compound; symmetry; system; theory; remark; result; measured
tetragonal Bi2 Ge1 Te4; I-4m2; -; DFT (PBEsol); -; formation energy -0.05 eV/atom; Bi2 Ge1 Te4 (alloy, R-3m): formation enthalpy = -114 kJ/mol (quantitative DTA)
orthorhombic B2 In1 N3; Cmcm; pressurized to 4 GPa; rev-vdW-DF2; -; "density 4.731 g/cm³; mean distance to the nearest neighbour 1.524 Å; mean distance from the In site to its 3 nearest neighbours 2.004 Å"; -
monoclinic B2 Ga1 In1 N4; Cm; -; DFT (PBEsol); -; static dielectric constant 13.9; -
hexagonal Co1 Ni1 Pd1; P-6m2; -; EAM (force field); without LO-TO splitting; highest zone-center phonon 276 cm-1; -
orthorhombic N3 Sc2 Y1; Immm; -; mBJ; -; computed band gap 0.95 eV; -
rhombohedral Li2 Nb1 O6 Ta1; R3; under uniaxial strain of +1.6% in the [0001] direction; PET-OMat-S+D3(BJ) (machine-learned potential); -; volume 10.7 Å³/atom; -
wurtzite AlN; P6_3mc; under uniaxial strain of +1% in the [11-20] direction; DFT (PBEsol); -; static dielectric constant 8.7; unstrained AlN (P63mc): static permittivity = 8.8 (298 K)
rhombohedral Bi2 S3 Sb2 Se3; R3m; -; r²SCAN+D3(BJ); doubtful: it includes the strain energy of another functional's geometry; formation energy -0.34 eV/atom; -